Benchmark for AgCoF5 (C2/c)

### Volume
| source | value | notes |
|---|---|---|
| measured | 13.41 Å³/atom | 293 K, diffraction |
| PBE+U | 14.85 Å³/atom | calculated |
| r2SCAN | 13.69 Å³/atom | calculated |
| r2SCAN+rVV10 | 13.21 Å³/atom | calculated |
| HSE06 | 14.43 Å³/atom | calculated |
| r2SCAN+U+rVV10 | 13.21 Å³/atom | calculated |
| r2SCAN+U | 13.65 Å³/atom | calculated |